Simulation summary

crystal  space group  case  theory  remark  result  experiment
tetragonal HfZr2TiO8  I-4  -  r²SCAN  doubtful: the cell and its end members may not have kept one structure  mixing energy relative to HfZr3O8 and HfTi3O8 in the I-42m structure -24.31 meV per atom  -
orthorhombic YScAlN3  Imm2  -  GGA-PBE  -  volume per atom 11.8 Å³/atom  -
β-InSe  -  2D form, 2 monolayers  HSE06@PBE  -  ionization potential 6.03 eV  -
triclinic TeSe5  P1  neutral antisite Se on the Te sublattice (Se_Te), periodic cell with 30 atoms  GGA-PBE  -  mean outward NN displacement Δr around the defect -0.067 Å; maximum host-atom displacement Δr_max 0.083 Å  -
baddeleyite-type HfO2  -  -  r²SCAN  -  length of lattice vector a 5.114 Å; b 5.182 Å; c-axis length 5.296 Å  a = 5.116, b = 5.172, c = 5.295 Å (on the paper's own axes)
trigonal MgCdZn4O6  P3m1  -  SevenNet-0 (machine-learned potential)  -  Hill shear modulus 33.03 GPa; aggregate Young's modulus Y (VRH) 90.63 GPa; second-order elastic constant C11 173.6 GPa; second-order elastic constant C12 89.46 GPa; second-order elastic constant C13 82.09 GPa; second-order elastic constant C33 209.3 GPa  -
Ta2Nb2BC  P-3m1  (10-10) surface, 8.1 Å film  rev-vdW-DF2  -  WF 3.64 eV  -
monoclinic Ni3Al4  C2/m  (001) surface, 9.1 Å thick film  GGA-PBE  -  mean density of states in a window of roughly ±0.2 eV centred on EF 0.557 states/eV per atom  -
tetragonal ScAu2  I4/mmm  Sc-site Ti (Ti_Sc), 1 out of 9  GGA-PBEsol  -  mean density of states in a window of roughly ±0.4 eV centred on EF 0.360 states/eV per atom  -
hexagonal IrCo3  P-6m2  -  RPBE  -  magnetic moment 1.35 μ_B/atom  -
cubic ordered Sc0.75Al0.25N  P-43m  -  MACE-MPA-0 (machine-learned potential)  -  volume per atom 13.7 Å³/atom  -
CaZrNb2O8  C2  neutral O vacancy (site 3 of 4), 24-atom cell  MS2  -  calculated max. energy gap near EF 2.439 eV; calculated HOMO-LUMO energy gap ΔEHL 0.793 eV  -
HfZr2Ti3N6  C2/m  (100) surface, 14.0 Å film  optB88-vdW  -  calculated band gap 0.00 eV  -
trigonal MgI2O6  P3  neutral native I interstitial (I_i), periodic cell with 27 atoms  PBE+D3(BJ)  -  calculated max. energy gap near EF 0.753 eV; calculated HOMO-LUMO energy gap ΔEHL 0.000 eV  -
ZrAsBr  -  2D form  DFT-LDA  doubtful  electron affinity 3.74 eV  -
Zn2GeSiN4  Pc  S substituting for N (site 3 of 4), 6.25% S  GGA-PBEsol  -  length of lattice vector a 5.206 Å; b 6.439 Å; c-axis length 5.399 Å; mean distance between the dopant and its 4 nearest neighbours 2.258 Å; change in average atomic volume 4.852 %  -